Crystal; Symmetry; Case; Method; Remark; Result; experiment
B5NAs4; No. 44; -; PBEsol; -; E_f 0.00 eV atom⁻¹; -
ordered PdIn0.5Al0.5; No. 194; -; LDA; -; volume per atom 16.2 Å^3/atom; -
TiBiS2; P-6m2; +1.8% shear strain between [11-20] and [0001]; PBEsol; -; theoretical band-gap energy 0.00 eV; -
WO3; No. 129; -; AM05; -; volume per atom 14.0 Å^3/atom; volume 13.83 Å³/atom (diffraction)
PtRh2V; No. 123; -; PBEsol; -; "product of resistivity and electron mean free path in the ab plane 8.282 10⁻¹⁶ Ω m²; c-axis resistivity–mean free path product 9.057 10⁻¹⁶ Ω m²; Poisson's ratio ν_H in the Hill approximation 0.261; longitudinal wave velocity of the polycrystalline aggregate 6.062 km/s; S-wave velocity of the polycrystalline material 3.450 km/s; Debye temperature from elastic wave velocities 478.3 K"; -
InZr3; No. 194; -; PET-OMAD-S (machine-learned potential); -; "single-crystal elastic constant C44 40.43 GPa; Poisson's ratio ν_H in the Hill approximation 0.316; longitudinal wave velocity of the polycrystalline aggregate 4.554 km/s; S-wave velocity of the polycrystalline material 2.363 km/s; Debye temperature from elastic wave velocities 282.8 K"; -
Al2CuTi; No. 123; -; PBEsol; -; bulk elastic modulus 125 GPa; -
Cd4MgSeTe4; No. 160; -; PBEsol+D3(BJ); -; harmonic mean of the directional hole effective masses 0.181 m_0; -
BaCdBiH; P3m1; -; LAK; -; volume per atom 29.4 Å^3/atom; -
NiRh2YB; No. 123; -; PET-MAD-S 1.6 (machine-learned potential); without LO-TO splitting; ω_max(Γ) 525 cm^-1; -
GaBr2; No. 12; -; HSE06+D3(BJ); -; theoretical band-gap energy 3.40 eV; -
ZnAuNiY; No. 160; -; PBEsol; -; bulk elastic modulus 100 GPa; -
ordered InP0.75As0.25; No. 156; -; PBEsol; -; theoretical E_g^dir 0.278 eV; -
AlGa4InNSb5; No. 8; -; r²SCAN; -; E_f -0.12 eV atom⁻¹; -
Pt3Ti5; No. 123; -; PBEsol; -; bulk elastic modulus 181 GPa; -
LuAsO4; P4/nbm; -; HSE06+BSE; doubtful; "electron–hole binding energy of the lowest direct excitonic state 0.675 eV; spectral position of the lowest-energy bright exciton 4.575 eV; index of refraction at 589 nm (excitons included) 2.011"; -
RhCu2Al4; I4/mmm; -; MACE-MPA-0 (machine-learned potential); -; bulk elastic modulus 133 GPa; -
B3As2Sb; No. 119; under biaxial strain of -1% in the (001) plane; r²SCAN; -; "strain energy per atom 2.755 meV atom⁻¹; mean in-plane stress (negative in compression) -2.911 GPa"; -
ordered Sn0.5Ge0.125Si0.375; No. 160; +2.25% [1-100]/[0001] shear strain; PBEsol; without LO-TO splitting; ω_max(Γ) 432 cm^-1; -
BN; No. 187; under uniaxial strain of +1% in the [0001] direction; r2SCAN+rVV10; -; volume per atom 8.9 Å^3/atom; unstrained BN (F-43m): volume 5.91 Å³/atom (diffraction)
3R-AlCuO2; -; -; LDA; -; ε(0) 9.5; static permittivity 5.5 (single crystal, along c, polarized infrared reflectance)
AgMgCsS2; No. 67; -; SevenNet-0 (machine-learned potential); -; E_f -1.01 eV atom⁻¹; -
Bi2STeF2; P3m1; -; r2SCAN+D3(BJ); -; volume per atom 24.0 Å^3/atom; -
3R-WSe2; No. 160; under biaxial strain of -0.5% in the (0001) plane; vdW-DF2; -; "strain energy per atom 0.667 meV atom⁻¹; mean in-plane stress (negative in compression) -0.886 GPa"; -